First-principles data

Task: estimate the r2SCAN+rVV10 result for rock-salt cesium fluoride.
Answer: second-order elastic constant C$_{33}$ 59.5 GPa, second-order elastic constant C$_{44}$ 6.6 GPa and second-order elastic constant C$_{66}$ 6.6 GPa
Experimentally, CsF (Fm-3m) has a C44 of 7.75 GPa (300 K).

Q: What does BLYP give for orthorhombic cesium dysprosium cadmium selenide CsDyCdSe$_{3}$ (space group Cmcm)?
A: The cell volume per atom is 35.4 Å^3/atom.
In experiments on CsDyCdSe3 (Cmcm), the volume is 31.00 Å³/atom (153 K, diffraction).

Q: What does r²SCAN give for monoclinic KP$_{3}$Si$_{2}$ (space group C2/c)?
A: The enthalpy of formation is -0.44 eV per atom.

Task: estimate the rev-vdW-DF2 result for C15 Cr$_{2}$Nb.
Answer: spin contribution to the Nb magnetic moment 0.00 Bohr magnetons and spin contribution to the Cr magnetic moment 0.00 Bohr magnetons

Task: estimate the PBE0 result for YB4 (space group P4/mbm).
Answer: enthalpy of formation -0.63 eV per atom
As measured, it has a formation enthalpy of -0.5425 eV/atom (UB4 type, 298 K, reaction calorimetry with Pt).

Task: estimate the r2SCAN0 result for monoclinic Ag$_{7}$P$_{3}$PbS$_{12}$ (space group P2$_{1}$/c) (on the r2SCAN structure) (remark: it relaxed far from the starting structure).
Answer: calculated electronic band gap 3.57 eV
Measurements on Ag7P3PbS12 (monoclinic) find a band gap of 2.09 eV.

Task: estimate the BLYP result for Nb3Br8 (space group R-3m) (remark: it relaxed far from the starting structure).
Answer: highest Γ-point phonon frequency including LO-TO splitting 278 cm^-1

Task: estimate the PBEsol result for trigonal Ba$_{3}$Bi$_{2}$O$_{9}$Te (space group P-3c1).
Answer: cell volume per atom 16.2 Å^3/atom
When it is measured, the volume is 16.41 Å³/atom (diffraction).

Q: What does BEEF-vdW give for Na6Si3OS8 (space group P21/c)?
A: The calculated electronic band gap is 3.49 eV.
As measured, Na6Si3OS8 (monoclinic) has a band gap of 3.57 eV.

Q: What does LAK give for double perovskite barium magnesium tungstate (space group Fm-3m)?
A: The cell volume per atom is 13.6 Å^3/atom.
When it is measured, the volume is 13.35 Å³/atom (diffraction).

Task: estimate the AM05 result for rutile GeO2 (space group P42/mnm).
Answer: cell volume per atom 9.4 Å^3/atom
As measured, GeO2 (P42/mnm) has a volume of 9.20 Å³/atom (diffraction).

Task: estimate the revPBE result for orthorhombic Bi$_{2}$I$_{4}$O$_{13}$ (space group P2$_{1}$2$_{1}$2$_{1}$).
Answer: length of lattice vector a 6.320 Å, lattice constant b 12.800 Å and lattice parameter c 17.496 Å
Experimentally, it has a = 5.683, b = 12.394, c = 16.849 Å (163 K, diffraction, on the paper's own axes).

Q: What does r2SCAN+D3 give for rock-salt lanthanum phosphide (space group Fm-3m)?
A: The calculated minimum direct band gap is 0.30 eV.

Task: estimate the QSGW with the vertex result for CsYCdSe3 (space group Cmcm) (on the r2SCAN+rVV10 structure).
Answer: calculated minimum direct band gap 3.98 eV
Experiment gives it an optical gap of 2.54 eV (for light along the 11.1 Å axis, at an unstated temperature, by optical absorption, on a single crystal).

Task: estimate the revTPSS result for orthorhombic In$_{2}$Te$_{3}$ (indium(III) telluride) (space group Imm2).
Answer: cell volume per atom 36.4 Å^3/atom
In the lab, In2Te3 (F-43m) shows a volume of 35.18 Å³/atom (diffraction).

Task: estimate the rVV10 result for elpasolite cesium sodium bismuth chloride.
Answer: length of lattice vector a 10.830 Å
Experiment gives it a = 10.843 Å (298 K, diffraction).

Task: estimate the r2SCANh result for orthorhombic zinc monoantimonide.
Answer: second-order elastic constant C$_{33}$ 103 GPa, second-order elastic constant C$_{44}$ 24.2 GPa and second-order elastic constant C$_{66}$ 39.6 GPa

Q: What does HSE06 give for hexagonal CuGeLa$_{3}$Se$_{7}$ (space group P6$_{3}$)?
A: The enthalpy of formation is -1.62 eV per atom.

Q: What does PBEsol+U give for HoFeO3 (space group Pnma) (remark: of the electrons alone, at long wavelengths, on the crystal relaxed again in that, with a U of 3.5 eV on Fe)?
A: The refractive index n is 2.53 and the optical anisotropy Δn is 0.0843.
Experiment gives HoFeO3 (Pnma) a size of the birefringence of 0.042 (orthorhombic perovskite, at 633 nm).

Task: estimate the MS2 result for orthorhombic BrCuSe$_{3}$ (space group Pmna).
Answer: shear modulus (isotropic average) 10.1 GPa, Young's modulus (isotropic average) 25.9 GPa, isotropic Poisson ratio ν 0.278, second-order elastic constant C$_{11}$ 72.2 GPa, second-order elastic constant C$_{12}$ 10.4 GPa and second-order elastic constant C$_{13}$ 18.8 GPa

Task: estimate the HSEsol result for orthorhombic BaMgF$_{4}$ (barium magnesium fluoride) (space group Cmc2$_{1}$) (remark: of the electrons alone, at long wavelengths).
Answer: refractive index n 1.48 and optical anisotropy Δn 0.0291
Measurements on it find a refractive index of 1.4604 (at 1064 nm, along c).

Q: What does optB86b-vdW give for spodumene (AlLiO$_{6}$Si$_{2}$)?
A: The calculated electronic band gap is 5.56 eV.

Task: estimate the optB86b-vdW result for A15 triniobium aluminide.
Answer: enthalpy of formation -0.17 eV per atom
In the lab, it shows a formation enthalpy of -77 kJ/mol, or -0.2 eV/atom (powder, 298 K, Knudsen effusion vapour pressure).

Q: What does HSEsol give for antifluorite magnesium stannide (space group Fm-3m)?
A: The shear modulus (isotropic average) is 35.6 GPa, the Young's modulus (isotropic average) is 85.5 GPa, the isotropic Poisson ratio ν is 0.200, the second-order elastic constant C$_{11}$ is 89.2 GPa, the second-order elastic constant C$_{12}$ is 26.8 GPa and the second-order elastic constant C$_{13}$ is 26.8 GPa.
As measured, it has a shear modulus of 34.2 GPa (single crystal, isotropic average of measured single-crystal elastic constants), a C11 of 82.4 GPa and a C12 of 20.8 GPa.